Computed values

[HSE06, on the structure from r2SCAN+U] NaBiFeNbO₆ (space group R3): electronic permittivity = 5.11
[HSE06] Ga₄Hf₃Sn₂O₁₆ (space group C2/m): theoretical least direct gap = 4.53 eV, theoretical band gap with spin-orbit coupling = 4.53 eV
[r2SCAN] LaSiSb (space group Cmcm), (150) surface: surface energy = 0.8 J/m²
[Boltzmann equation in PET-MAD, on a structure that the potential relaxed and DFT didn't] HfAl₄C₄ (space group P3̄m1), temperature: 300 (remark: without scattering by electrons): mean lattice thermal conductivity at 300 K by the Boltzmann equation in a learned potential = 24.13 W/(m K), lattice thermal conductivity in its best direction at 300 K by the Boltzmann equation in a learned potential = 32.45 W/(m K), lattice thermal conductivity in its worst direction at 300 K by the Boltzmann equation in a learned potential = 7.50 W/(m K), ratio of the best direction's lattice thermal conductivity to the worst's at 300 K by the Boltzmann equation in a learned potential = 4.32, mean lattice thermal conductivity with one isotope of each element at 300 K by the Boltzmann equation in a learned potential = 24.34 W/(m K), lattice thermal conductivity along a at 300 K by the Boltzmann equation in a learned potential = 32.45 W/(m K)
[r2SCAN] WMo (space group Cmmm): net magnetic moment = 0.0 μB per atom
[r2SCANh] Na2InRhS4 (space group R-3m): theoretical band gap = 2.2 eV
[r2SCAN+U] NaPb₂Mn₂V₃O₁₂ (space group I4₁/acd): bulk modulus = 96 GPa
[HSE06] Mg₁₂S₂₃ (space group P3): net magnetic moment = 0.0 μB per atom
[r2SCAN+rVV10] CdSnP2 (space group P-4m2): volume = 25 Å³ per atom
[r2SCAN+rVV10] GaAlBi₂(1 0 1) (space group I4̄2d): surface energy = 0.6 J/m²
[r2SCAN+U] LiNbO3-type FeScO₃: shear modulus = 85 GPa, Young's modulus = 224 GPa
[r2SCANh] Ca7(CN2)3F8 (space group C2/m) (remark: without LO-TO splitting): highest zone-center phonon frequency = 2104 cm⁻¹
[r2SCAN] LiVS₂ (space group C2/m): density = 3.21 g/cm³, cohesive energy = 4.41 eV/atom
[r2SCAN] InSb₂Se₄I (space group C2/m): shear modulus = 15 GPa, Young's modulus = 38 GPa
[ensemble Monte Carlo (on r2SCAN's valleys corrected by HSE06)] LiGa₂AsTe₂ (space group Cmc2₁), bands: hse06, direction: fastest, kelvin: 300, field: 100, length: 50: mean velocity of electrons over their first 50 nm at 100 kV/cm = 1.64 10⁷ cm/s, electron mobility along the field by Monte Carlo = 1600 cm²/(V s)
[r2SCAN+rVV10] 1T-NbS2 (space group P-3m1), (0001) surface: work function = 5.5 eV
[r2SCAN+rVV10] CoAsTe (space group Pmn2₁): bulk modulus = 119 GPa
[isotropic Eliashberg theory in r2SCAN] LaFeSi₃ (space group I4mm): superconducting temperature by isotropic Eliashberg theory = 0.1 K
[r2SCAN+rVV10] Sc₂GeTe (space group R3̄m): volume = 23 Å³ per atom
[r2SCAN] BiCu₃S₄ (space group Pmn2₁): bulk modulus = 74 GPa
[r2SCAN] Sc₂B₂Se (space group R3̄m): shear modulus = 112 GPa, Young's modulus = 264 GPa
[r2SCAN] GdBiFe2O6 (space group Pm): density = 7.78 g/cm³, cohesive energy = 5.30 eV/atom
[r2SCAN] Pb₃Sb₄O₉(101̄0) (space group R3): surface energy = 0.2 J/m²
[r2SCAN, intrinsic part, bands filled at 300 K] Sb₂AsSe (space group Cm): spin Hall conductivity in r2SCAN with the spin along its own flow = 221 ħ/e S/cm, spin Hall conductivity in r2SCAN = 198 ħ/e S/cm
[PBEsol] SrPd2Sn (space group R-3m): shear modulus = 28 GPa, Young's modulus = 73 GPa
[r2SCAN, from the optical spectrum] Si₂Te₃ (space group R3̄m): plasma energy of the free electrons = 4.31 eV
[r2SCAN+D4] As2O3 (space group P21) (remark: without LO-TO splitting): highest zone-center phonon frequency = 833 cm⁻¹ [measured: As2O3 (P21/c): highest zone-centre phonon 814 cm⁻¹ (Raman)]
[r2SCAN+rVV10] K2InAlSn4 (space group Cc), (001) surface (remark: may be polar): surface energy = 0.6 J/m²
[a search for other structures (r2SCAN, from learned potentials' guesses)] Pb₂Lu₂O₅ (space group P4̄m2): height above the crystal of the lowest other structure that a search finds = -76 meV per atom
[r2SCAN] YTaRu3OsSn2 (space group Pmm2): bulk modulus = 203 GPa
[r2SCAN] Dy₂Au₂In (space group P4/mbm): resistivity at 300 K = 49 μΩ cm
[r2SCAN] FeNi₂Pt(1 1 0) (space group Cmcm): surface energy = 2.1 J/m²